Computed values

PBE gives SrPbRu2O6 (Pmma) (Pmma order with 67% unlike pairs) a magnetic moment of 0.38 μB/atom.
r²SCAN predicts that barium zirconium tin oxide (Ba2ZrSnO6) (Fm-3m) has an electron effective mass m* of 0.45 m_0.
PBE+D3(BJ) gives SbSeI (Pnma) (+2.4% (100) biaxial strain, out-of-plane dimension fixed) a ⟨d_NN⟩ of 2.820 angstrom, a shortest Sb–neighbor distance in the first coordination shell of 2.647 angstrom and a longest Sb bond length in the first coordination shell of 3.165 angstrom.
PBEsol predicts that a sheet of VSnSe3S has a unit-cell edge length a of 3.448 angstrom, a b-axis lattice constant of 6.521 angstrom, a ⟨d_NN⟩ of 2.448 angstrom, a geometric thickness (center to center of the outermost atoms) of 3.088 angstrom, a shortest S–neighbor distance in the first coordination shell of 2.272 angstrom and a longest S bond length in the first coordination shell of 2.272 angstrom.
PBE predicts that scandium gallium carbide (ScGa3C3) (P63/mmc) has a min. optical phonon freq. at Γ (imag. as negative) of 73.31 cm-1.
PBE gives the Y-Fe-Co compound Y2Fe2Co15 (R-3m) a max. atomic spin moment m_s of 2.600 μ_B.
As measured, Cs2NaBiF6 (Fm-3m) has a volume of 19.40 Å³/atom (diffraction). PBEsol predicts that double perovskite Cs2NaBiF6 has an average volume per atom of 19.1 Å³ per atom.
r2SCAN+SOC gives SiGe (P63/mmc) (remark: doubtful: it includes the strain energy of another functional's geometry) a ΔE_f of 0.47 eV/atom.
r²SCAN gives the Cu-Ag-Sn compound Cu3Ag3Sn2 (P4mm) (-3% (001) biaxial strain) a DOS within ~0.2 eV of E_F of 0.258 states/eV per atom, a strain energy per atom of 5.804 meV per atom and a ⟨σ_∥⟩ (tension positive) of -2.055 GPa.
GFN1-xTB (tight binding) predicts that TiO2(B) (+1.2% axial strain in the [010] direction) has a strain energy per atom of 0.783 meV per atom and a longitudinal stress in uniaxial tension (+) or compression (−) of 1.960 GPa.
MACE-MPA-0 (machine-learned potential) gives BaSbPO2 (P4/mmm) a bulk modulus K of 69 GPa.
revTPSS gives Ba2ZrTiO6 (P4/mmm) (+1.5% biaxial strain in the (001) plane) a computed direct gap E_g,dir of 2.060 eV.
WC gives copper telluride (Cu3Te2) (P4mm) a ΔE_f of 0.06 eV/atom.
rev-vdW-DF2 gives an isolated sheet of NaSbSeTe (uniaxial ε = -2.4% along the shortest lattice translation) a strain energy per atom of 3.080 meV per atom and a uniaxial stress as force per unit width (positive for tension) of -1.629 N/m.
HSE06 gives MnSbO3 (C2/c) (spin-polarized, FM) a magnetic moment of 0.80 μB/atom.
optB88-vdW gives the Ta-Nb-Ru compound TaNb2Ru9 (P4/mmm) (-2.4% axial strain in the [110] direction) a DOS within ~0.4 eV of E_F of 1.095 states/eV per atom.
r²SCAN predicts that cesium molybdenum mercury fluoride (Cs2MoHgF6) (Fm-3m) has a max. atomic spin moment m_s of 1.122 μ_B.
PBE predicts that Sn2CSi (P3m1) (-1.2% axial strain in the [0001] direction) has a unit-cell edge length a of 3.923 angstrom, a lattice parameter c of 6.521 angstrom, a volumetric mass density of 5.303 g/cm3, a ⟨d_NN⟩ of 2.322 angstrom, a shortest Si–neighbor distance in the first coordination shell of 2.509 angstrom and a longest Si bond length in the first coordination shell of 2.607 angstrom.
PBE+SOC gives Cd2SeTe (P-4m2) (-1.6% (001) biaxial strain) a min. optical phonon freq. at Γ (imag. as negative) of 33.19 cm-1.
In experiments on HgTe (F-43m), the volume is 34.01 Å³/atom (diffraction). r2SCAN+rVV10 predicts that rock salt HgTe (Fm-3m) has an average volume per atom of 27.6 Å³ per atom.
LDA predicts that Cr2AsBr2I (Pmm2) (remark: without LO-TO splitting) has a highest phonon wavenumber at q = 0 (without LO–TO splitting) of 267 cm-1.
Measurements on unstrained TiFeO3 (R-3) find a volume of 10.53 Å³/atom (diffraction). PBEsol gives perovskite TiFeO3 (+1% (100) biaxial strain) (remark: not the ground state) an average volume per atom of 9.9 Å³ per atom.
PET-OMAD-S (machine-learned potential) gives Zr2S3Se (P3m1) (remark: doubtful: it includes the strain energy of another functional's geometry) a ΔE_f of -1.52 eV/atom.
PBE+D3(BJ) predicts that Ga2SeS (P63mc) has a direction-averaged hole mass m_h (harmonic mean) of 0.320 m_0.